First-principles data

formula	space group	system	measured	functional	remark	result
W2CrSe4Te2	P3m1	-2.4% uniaxial strain along [0001]	-	r2SCAN+rVV10	not the ground state; doubtful	lattice constant a 3.350 Å; lattice constant c 20.26 Å; density 8.351 g/cm³; mean distance to the nearest neighbour 2.556 Å; shortest distance from Se to its first shell of neighbours 2.539 Å; longest distance from Se to its first shell of neighbours 2.540 Å
Ca2La4Pb2ON	I4/mmm	in the Ca2La4Sn2ON lattice	-	r²SCAN	-	lowest optical phonon at the zone centre (negative if imaginary) 52.17 cm⁻¹
A15 V3Ga	-	under +1.8% shear between [110] and [001]	unstrained V3Ga (Pm-3n): band gap = 0 eV (a metal, no gap)	r²SCAN	-	calculated band gap 0.0 eV
Ta8MnMo	P-1	at 2.5 GPa	-	HSE06	-	density of states within about 0.2 eV of the Fermi level 0.704 states/eV per atom